formula & symmetry & case & experimental value & theory & remark & result \\
\hline
phenacite-type Ge$_3$N$_4$ & - & under +2.4% shear between [1-100] and [11-20] & unstrained Ge3N4 (Fd-3m): refractive index = 2.4 (Brillouin scattering combined with laser ultrasonics) & EV93 & - & mean electronic relative permittivity 4.795; long-wavelength refractive index (mean over directions) 2.190 \\
RhAsS & #31 & - & RhAsS (pyrite type, Pa-3): density = 7.22 g/cm³ (298 K, X-ray density) & r2SCAN & - & lattice constant a 3.661 Å; lattice constant b 4.743 Å; lattice constant c 5.816 Å; density 6.903 g/cm³; mean distance to the nearest neighbour 2.338 Å; mean distance from S to its 4 nearest neighbours 2.396 Å \\
GaAlS2Se & Cm & - & - & r2SCAN & - & hole mass (harmonic mean over directions) 1.047 m_e \\
Zr$_6$GaSi & #200 & - & - & LDA & - & calculated band gap 0.00 eV \\
CsAgPbF$_6$ & #149 & cell parameters taken from CsNaPbF$_6$ & - & optB88-vdW & - & calculated smallest direct gap 0.829 eV \\
ordered In$_{0.5}$Ga$_{0.5}$N & #26 & - & In0.5Ga0.5N (alloy, wurtzite, P63mc): band gap = 1.75 eV (film, 295 K, optical absorption) & HSEsol & - & calculated band gap 1.57 eV \\
ordered Ti$_2$Mo$_{0.5}$W$_{0.5}$Al$_3$ & #12 & uniaxial strain ∥ [010]: +1.6%, transverse dimensions constant & - & PET-OMat-S (machine-learned potential) & without LO-TO splitting & top optical phonon 343 cm-1 \\
YSc$_4$InN$_6$ & #164 & - & - & HSE06 & - & calculated smallest direct gap 2.288 eV \\
ordered Ga$_{0.5}$Al$_{0.5}$P & #12 & at 2 gigapascals & - & PBEsol & doubtful & mean electronic relative permittivity 12.01; long-wavelength refractive index (mean over directions) 3.465 \\
Hf$_2$GeN & #194 & +1.2% (0001) biaxial strain & - & rev-vdW-DF2 & - & volume 15.4 Å³/atom \\
Ba$_2$LaTaO$_6$ & #148 & - & - & HSE06 & - & density 7.120 g/cm³; mean distance to the nearest neighbour 2.179 Å; lattice constant a 6.141 Å; lattice constant c 14.79 Å; mean distance from the La site to its 6 nearest neighbours 2.384 Å \\
CsSiO6I & No. 149 & - & - & PBEsol & - & elastic constant C33 71.87 GPa; elastic constant C44 13.67 GPa; Poisson's ratio (Hill average) 0.290; longitudinal speed of sound in a polycrystal 4.881 km/s; transverse speed of sound in a polycrystal 2.655 km/s; elastic Debye temperature 351.1 K \\
ordered WTaSi$_{3.5}$Ge$_{0.5}$ & #107 & - & - & r2SCAN & - & energy of formation -0.30 eV/atom \\
rutile MoO$_2$ & - & - & MoO2 (monoclinic, P21/c): highest zone-centre phonon = 740 cm⁻¹ (film, Raman spectroscopy) & PET-OMat-S (machine-learned potential) & without LO-TO splitting & top optical phonon 660 cm-1 \\
C$_2$Si$_3$ & #8 & - & - & HSE06 & - & energy of formation 0.56 eV/atom \\
TaRhAuMn & #119 & - & - & PBEsol & - & net moment 0.00 μB/atom \\